Simulation summary

PET-MAD-S 1.6 (machine-learned potential) predicts that Li2SnF6 (space group P-31m) has a formation energy of -3.01 eV/atom.
DFT (PBE) predicts that neutral Si_Ge (site 3 of 4) in GeSi2 (space group No. 8) (simulation box of 36 atoms) has a mean outward shift of the defect site's first shell of neighbours of -0.042 Å and a largest shift of a host atom of 0.047 Å.
DFT (PBE) predicts that Pb substituting for Mg in Mg2InSn (space group Cmmm) (25% Pb) (remark: doubtful: the k-mesh, or the interpolation on it, may be too coarse) has a density of states within about 0.4 eV of the Fermi level of 0.440 states/eV per atom.
SevenNet-0 (machine-learned potential) predicts that Al3InC2O2 (space group No. 156) has an elastic constant C44 of 50.65 GPa, a highest zone-centre vibration of the computed cell of 816.8 cm⁻¹, a Poisson's ratio (Hill average) of 0.337, a longitudinal speed of sound in a polycrystal of 7.041 km/s, a transverse speed of sound in a polycrystal of 3.494 km/s and an elastic Debye temperature of 498.7 K.
DFT (PBEsol) gives a (10-10) thin film of BN (thickness ~9 Å, In replacing the outermost B atoms) a mean distance to the nearest neighbour of 1.609 Å, a height between the outermost atoms of 9.274 Å and a distance from a replaced site to the nearest atom of the rest of the film of 2.160 Å.
r2SCAN meta-GGA gives the (110) surface of CrSi2 (space group No. 139) (slab thickness = 4.3 Å) (remark: doubtful) a work function of 4.35 eV. Experiment gives CrSi2 (P6222) a work function of 3.9 eV (approximate mid-value of reported values).
DFT-LDA gives a free-standing 2D crystal of CdI2-type HfSe2 (3 monolayers) a computed smallest direct gap of 1.257 eV. Experimentally, bulk HfSe2 (1T, P-3m1) has a smallest direct gap of 2.02 eV (reflectivity).
r2SCAN meta-GGA gives Y2Al3InN6 (space group No. 12) an electron effective mass of 0.43 m_e.
DFT (PBE) gives the (110) surface of rock salt CeS (slab thickness = 16.1 Å) a mean distance to the nearest neighbour of 2.815 Å, a distance between the film's outermost nuclei of 14.19 Å and a shortest distance between two atoms of 2.733 Å.
revPBE gives WAl5 (space group No. 182) (remark: doubtful: it includes the strain energy of another functional's geometry) a formation energy of -0.16 eV/atom.
DFT (PBEsol) gives TiSn2SiO8 (space group No. 156) (remark: doubtful: the cell and its end members may not have kept one structure) an energy of mixing from TiSi3O8 and TiSn3O8 in the P3m1 structure of 8.131 meV/atom.
DFT-LDA gives C substituting for N (site 3 of 8) in Ga3V3N8 (space group Pm) (1 in 16) (remark: doubtful: it includes the strain energy of another functional's geometry) a substitution energy of 3.94 eV.
DFT (PBEsol) predicts that neutral v_Si in β-Si3N4 (space group No. 176) (simulation box of 28 atoms) (remark: doubtful: the moment doesn't fit the electron count, so bands are partly filled on this k-mesh) has a computed widest gap near the Fermi level of 3.437 eV and a computed gap between filled and empty levels of 0.000 eV. In experiments on undoped Si3N4 (amorphous), the band gap is 5.0 eV (stoichiometric).
r²SCAN+D3(BJ) gives a neutral Sc vacancy in ScAlN2 (space group Pmmm) (under +1.6% of biaxial strain in the (100) plane ({110} on the underlying cubic axes), 64-atom cell) a largest spin moment on one atom of 0.208 μB.
r2SCAN meta-GGA predicts that the (010) surface of In4P3As (space group No. 8) (slab thickness = 10.5 Å) has a computed smallest direct gap of 1.521 eV.
DFT (PBE) gives the (100) surface of HfIrSi2 (space group No. 31) (slab thickness = 6.1 Å) a mean distance to the nearest neighbour of 2.512 Å, a distance between the film's outermost nuclei of 4.390 Å and a shortest distance between two atoms of 2.354 Å.
DFT (PBEsol) predicts that the (101) surface of CoNiSi4 (space group No. 123) (slab thickness = 9.2 Å) has a work function of 5.08 eV.
WC predicts that the (110) surface of Li3In (space group No. 225) (slab thickness = 9.4 Å) (remark: doubtful: it includes the strain energy of another functional's geometry) has a surface energy of 0.69 J/m2.
PBE+D3 predicts that a free-standing 2D crystal of BiSbTe3 (space group No. 10) (3 monolayers) (remark: doubtful: it includes the strain energy of another functional's geometry) has a cleavage energy of 0.34 J/m2.
DFT (PBEsol) gives the (100) surface of cubic GeTe (space group No. 225) (slab thickness = 6.0 Å) (remark: doubtful: the cells may differ in a second way, such as a distortion that only some of them made, so their differences needn't come from the stated change) an ionization potential of 4.02 eV.
DFT (PBE) predicts that neutral v_S in Hf3As2S3 (space group No. 189) (24 atoms per supercell, pure elements as reference) has a formation energy of 2.29 eV.
PET-MAD-S 1.6 (machine-learned potential) predicts that Nb_Ta in TaP (space group No. 109) (sublattice concentration 1/18) has a substitution energy of -0.21 eV.
DFT-LDA gives a free-standing 2D crystal of MnNiCl2Br2 (space group No. 12) (1 layer thick) an electron affinity of 5.87 eV.
DFT (PBEsol) predicts that the (001) surface of IrGe (space group No. 62) (slab thickness = 9.4 Å) has a work function of 4.64 eV.